Simulation summary

| formula | symmetry | method | remark | result | expt. |
|---|---|---|---|---|---|
| orthorhombic Ba₂ReO₃N | Immm | r2SCAN | - | largest local moment 0.40 μB; magnetization 0.00 T; absolute value of the spin polarization at EF 0.00 %; FM stabilisation energy against the most favourable competing order -65 meV per magnetic atom | - |
| tetragonal Ir₂MnGa | P4/mmm | r2SCAN | - | largest local moment 3.75 μB; magnetization 0.00 T; absolute value of the spin polarization at EF 0.00 %; FM stabilisation energy against the most favourable competing order -17 meV per magnetic atom | - |
| hexagonal Nb₂FeC | P6₃/mmc | r2SCAN | - | largest local moment 2.73 μB; magnetization 0.44 T; absolute value of the spin polarization at EF 10 %; FM stabilisation energy against the most favourable competing order 12 meV per magnetic atom | - |
| Ni3Fe6TeO15 | R3c | r2SCAN+U | - | largest local moment 3.91 μB; magnetization 0.00 T; FM stabilisation energy against the most favourable competing order -172 meV per magnetic atom | - |
| rhombohedral Hf₂Mn₃Si | R3̄m | r2SCAN | - | largest local moment 2.71 μB; magnetization 0.21 T; absolute value of the spin polarization at EF 15 %; FM stabilisation energy against the most favourable competing order -78 meV per magnetic atom | - |
| triclinic K₂Mn₇Fe₄O₂₀(OH)₂ | P1̄ | r2SCAN+U | the magnetic order is undecided | largest local moment 3.96 μB; magnetization 0.03 T; FM stabilisation energy against the most favourable competing order -33 meV per magnetic atom | - |
| cubic Mn₂VGe | Fm3̄m | r2SCAN | - | largest local moment 3.48 μB; magnetization 1.03 T; absolute value of the spin polarization at EF 46 % | - |
| alpha-NiMoO₄ | - | r2SCAN+U | the magnetic order is undecided | largest local moment 1.69 μB; magnetization 0.32 T; FM stabilisation energy against the most favourable competing order 0.0 meV per magnetic atom | ordered moment = 1.62 μB (for Ni, 1.5 K, neutron powder diffraction) |
| monoclinic AgTcO(AsO₄) | C2/c | r2SCAN | - | largest local moment 1.43 μB; magnetization 0.00 T; FM stabilisation energy against the most favourable competing order -248.5 meV per magnetic atom | - |
| hexagonal La₃NiBSe₇ | P6₃ | r2SCAN | - | largest local moment 1.33 μB; magnetization 0.00 T; FM stabilisation energy against the most favourable competing order -69 meV per magnetic atom | - |
| triclinic ZnPtCrO₃ | P1̄ | r2SCAN+U | - | largest local moment 2.38 μB; magnetization 0.00 T; absolute value of the spin polarization at EF 0.00 %; FM stabilisation energy against the most favourable competing order -20 meV per magnetic atom | - |
| hexagonal NiGaTe₂ | P6̄m2 | r2SCAN+rVV10 | the magnetic order is undecided | largest local moment 0.73 μB; magnetization 0.05 T; absolute value of the spin polarization at EF 11 %; FM stabilisation energy against the most favourable competing order 0.0 meV per magnetic atom | - |
| tetragonal Cr₄B | P4̄m2 | r2SCAN | - | largest local moment 2.43 μB; magnetization 0.00 T; absolute value of the spin polarization at EF 0.00 % | - |
| orthorhombic Sr₂MnO₃ | Pnma | r2SCAN | - | largest local moment 3.67 μB; magnetization 0.00 T; FM stabilisation energy against the most favourable competing order -85 meV per magnetic atom | - |
| tetragonal V₅Sn₂Sb | I4/mcm | r2SCAN | - | largest local moment 2.21 μB; magnetization 0.00 T; absolute value of the spin polarization at EF 0.00 % | - |
| orthorhombic Mg₂IrO₄ | Imma | r2SCAN | - | largest local moment 0.45 μB; magnetization 0.00 T; FM stabilisation energy against the most favourable competing order -10 meV per magnetic atom | - |
| CoTiN | P4/nmm | PBEsol | the magnetic order is undecided | largest local moment 1.56 μB; magnetization 0.61 T; absolute value of the spin polarization at EF 14 %; FM stabilisation energy against the most favourable competing order 2 meV per magnetic atom | - |
| monoclinic CaLaMnNbO₆ | P2₁ | r2SCAN+U | - | largest local moment 4.18 μB; magnetization 0.00 T; FM stabilisation energy against the most favourable competing order -6 meV per magnetic atom | - |
| monoclinic Sc₂IrO₅ | Cc | HSE06 | - | largest local moment 0.30 μB; magnetization 0.00 T; FM stabilisation energy against the most favourable competing order -15 meV per magnetic atom | - |
| LuFe6Ga6 | Immm | r2SCAN | - | largest local moment 2.43 μB; magnetization 0.83 T; absolute value of the spin polarization at EF 52 %; FM stabilisation energy against the most favourable competing order 7 meV per magnetic atom | - |
| tetragonal Ba₂Mn₂O₅ | I4₁/amd | r2SCAN | - | largest local moment 3.06 μB; magnetization 0.00 T; FM stabilisation energy against the most favourable competing order -153.8 meV per magnetic atom | - |
| rutile MoO₂ | P4₂/mnm | r2SCAN+U | - | largest local moment 1.24 μB; magnetization 0.67 T; absolute value of the spin polarization at EF 100 % | - |
| rhombohedral Ca₃FeRhO₆ | R3̄c | r2SCAN+U | - | largest local moment 3.94 μB; magnetization 0.00 T; FM stabilisation energy against the most favourable competing order -2 meV per magnetic atom | - |
| monoclinic Co₂VO₅ | C2/m | r2SCAN+U | - | largest local moment 2.54 μB; magnetization 0.00 T; FM stabilisation energy against the most favourable competing order -26 meV per magnetic atom | - |
| La3Hf4N3 | R-3m | r2SCAN | the magnetic order is undecided | largest local moment 0.20 μB; magnetization 0.02 T; absolute value of the spin polarization at EF 1 %; FM stabilisation energy against the most favourable competing order 0.0 meV per magnetic atom | - |
| monoclinic CuNiFeKrS₄ | C2/m | r2SCAN+rVV10 | - | largest local moment 3.26 μB; magnetization 0.00 T; absolute value of the spin polarization at EF 0.00 % | - |
| tetragonal Sr₃NiO₄ | I4/mmm | r2SCAN+U | - | largest local moment 1.67 μB; magnetization 0.00 T; FM stabilisation energy against the most favourable competing order -44 meV per magnetic atom | - |
| CaNi3Se4 | Imm2 | r2SCAN | - | largest local moment 1.18 μB; magnetization 0.00 T; absolute value of the spin polarization at EF 0.00 % | - |
| orthorhombic SrMnGeO₅ | P2₁2₁2₁ | r2SCAN+U | - | largest local moment 2.45 μB; magnetization 0.32 T; FM stabilisation energy against the most favourable competing order 1 meV per magnetic atom | - |
| orthorhombic LiVPO₄ | Pnma | r2SCAN+U | - | largest local moment 2.28 μB; magnetization 0.00 T; FM stabilisation energy against the most favourable competing order -4 meV per magnetic atom | - |
| monoclinic GeMoO₄ | P2₁/c | r2SCAN | - | largest local moment 0.40 μB; magnetization 0.00 T; FM stabilisation energy against the most favourable competing order -17 meV per magnetic atom | - |
| alpha-MnTe | P6₃/mmc | r2SCAN+rVV10 | - | largest local moment 4.36 μB; magnetization 0.00 T; FM stabilisation energy against the most favourable competing order -161 meV per magnetic atom | ordered moment = 5 μB (NiAs type, for Mn) |